DFT results

When Hf2Cl4IBr3 (space group P1) is calculated with HSE06+D3, the computed band gap is 3.90 eV.

We ran DFT (PBEsol) on In3GaO6 (space group R3) (remark: without LO-TO splitting) and found that its highest zone-center phonon is 609 cm-1.

We ran DFT (PBEsol) on Al4P2AsSb (space group P3m1) (remark: without LO-TO splitting) and found that its highest zone-center phonon is 425 cm-1.

When MgCu2SiS4 (space group I-42m) (biaxially strained by +0.75% in the (001) plane) is calculated with DFT (PBEsol), the computed band gap is 1.61 eV. When unstrained MgCu2SiS4 (Pmn21) is measured, the band gap is 3.2 eV (powder, UV/Vis/NIR diffuse reflectance).

When IrRhCdPb (space group F-43m) (with the lattice vectors of IrRhCdGa) is calculated with r2SCAN meta-GGA, the density of states within about 0.2 eV of the Fermi level is 0.539 states/eV per atom and the mean Fermi velocity is 4.432 10⁵ m/s.

We ran r2SCAN meta-GGA on trirutile magnesium tantalate (biaxially strained by +1.5% in the (001) plane) (remark: without LO-TO splitting) and found that its highest zone-center phonon is 869 cm-1.

When CrB-type niobium monoboride ((010) in-plane biaxial strain of +4.5%, no out-of-plane cell relaxation) is calculated with DFT (PBEsol) (remark: without LO-TO splitting), the highest zone-center phonon is 510 cm-1.

We ran DFT (PBEsol) on ZrCuGeSi (space group P4/nmm) and found that its lowest optical phonon at the zone centre (negative if imaginary) is 102.8 cm⁻¹, its resistivity from phonons at 300 K (in the basal plane) is 17.62 μΩ cm, its resistivity from phonons at 300 K (along c) is 30.78 μΩ cm, its electron-phonon coupling constant λ is 0.414 and its electrons' mean free path at 300 K is 7.681 nm.